| Crystal | Symmetry | System | expt. | Method | Remark | Result |
|---|---|---|---|---|---|---|
| Sr4RhSbO8 | #12 | +2.25% uniaxial strain along [010], other dimensions held | - | GGA-PBEsol | - | average nearest-neighbor distance 2.129 Å; minimum distance from Sb to its nearest neighbors 1.972 Å; maximum first-shell bond length around antimony 2.046 Å |
| ordered VSe0.5S0.5 | #59 | -0.8% biaxial strain in the (010) plane | - | PET-OMAD-S (machine-learned potential) | - | volume 13.9 A^3/atom |
| ordered MgSn0.5Si0.5N2 | #5 | +1.2% biaxial strain in the (001) plane | - | PBE0@PBE | - | calculated minimum direct band gap 4.071 eV |
| ordered Hf0.25Zr0.5Ti0.25S2 | #115 | - | - | MACE-MPA-0 (machine-learned potential) | - | ΔE_f -1.21 eV/atom |
| TiRuIr2O8 | Cmm2 | - | - | GGA-PBE | - | ΔE_f -1.39 eV/atom |
| LaBiFe2O6 | R32 | at 7.5 GPa | - | GGA-PBEsol | - | largest atomic spin magnetic moment 2.391 Bohr magnetons |
| TiSiO4 | #51 | - | - | GGA-PBE | - | lowest zone-center optical phonon frequency (negative if imaginary) -70.44 cm⁻¹ |
| Sr2Hf2SiCl5 | Immm | +1% biaxial strain in the (010) plane, other dimensions held | - | GGA-PBEsol | - | average nearest-neighbor distance 2.676 Å; minimum distance from Si to its nearest neighbors 2.544 Å; maximum first-shell bond length around silicon 2.544 Å |
| BaMnSb2 | #139 | at 1.5 GPa | BaMnSb2 (I4/mmm): ordered moment = 3.95 μB (for Mn, at 4 K, by neutron diffraction, on a single crystal) | PBE0 | - | largest atomic spin magnetic moment 4.269 Bohr magnetons |
| CsLaZr2O6 | #38 | -2% uniaxial strain along [010] | - | GGA-PBE | - | lattice parameter a 8.446 Å; unit-cell parameter b 5.822 Å; unit cell dimension c 6.028 Å; volumetric mass density 6.165 g/cm^3; average nearest-neighbor distance 2.207 Å; minimum distance from Cs to its nearest neighbors 2.911 Å |
| TiTaRu2 | #123 | +2% uniaxial strain along [001] | - | GGA-PBEsol | - | electronic density of states near the Fermi level (within about 0.2 eV) 0.797 states/eV per atom; average v_F 3.421 10⁵ m/s; strain energy E_s 2.694 meV per atom; σ_uniaxial (tensile > 0) 3.336 GPa |
| TiB2 | #191 | on the lattice of HfB2 | - | r²SCAN | - | electronic density of states near the Fermi level (within about 0.2 eV) 0.149 states/eV per atom |
| HfVO4 | #119 | started as I-4m2 | - | r2SCAN+rVV10 | - | calculated bandgap energy 0.00 eV |
| MgHfO3 | #155 | - | - | GGA-PBEsol | - | volumetric mass density 7.339 g/cm^3; average nearest-neighbor distance 2.044 Å; lattice parameter a 5.257 Å; unit cell dimension c 14.22 Å; average distance from the Hf site to its 6 nearest neighbors 2.083 Å |
| LaLu2SbO6 | R32 | - | - | GGA-PBE | - | ΔE_f -2.89 eV/atom |
| CdTaVO6 | #2 | P-1 order with 67% unlike pairs | - | PBE+U | doubtful: it includes the strain energy of another functional's geometry | energy relative to the Cm ordering -6.449 meV per atom |
| Mo9PtRuCu | P4mm | - | - | GGA-PBEsol | - | electronic density of states near the Fermi level (within about 0.4 eV) 0.872 states/eV per atom |
| ordered In0.5Ga0.5As0.75Sb0.25 | #8 | -3% biaxial strain in the (001) plane | - | GGA-PBEsol | - | strain energy E_s 15.33 meV per atom; average in-plane normal stress (+ tensile, − compressive) -3.004 GPa |
| YCl3 | #176 | -1.6% uniaxial strain along [0001] | unstrained YCl3 (monoclinic, C2/m): density = 2.61 g/cm³ (298 K, X-ray density) | r²SCAN | - | lattice parameter a 7.599 Å; unit cell dimension c 3.892 Å; volumetric mass density 3.332 g/cm^3; average nearest-neighbor distance 2.747 Å; minimum distance from Y to its nearest neighbors 2.747 Å; maximum first-shell bond length around yttrium 3.056 Å |
| Sn2SbAuTe5 | #156 | - | - | SCAN | - | electronic density of states near the Fermi level (within about 0.2 eV) 0.561 states/eV per atom |
| Ba2SrTi3O9 | P4mm | +0.5% biaxial strain in the (100) plane | - | rigid-ion Morse (force field) | doubtful | volume 12.6 A^3/atom |
| CsTi2CP | #99 | - | - | GGA-PBEsol | - | ΔE_f -0.43 eV/atom |
| Ca2SbPO6 | #225 | at 4 GPa | - | HSE06@PBE | - | calculated minimum direct band gap 4.149 eV |
| ScRh3Co3P4 | #187 | - | - | GGA-PBE | - | volume 12.8 A^3/atom |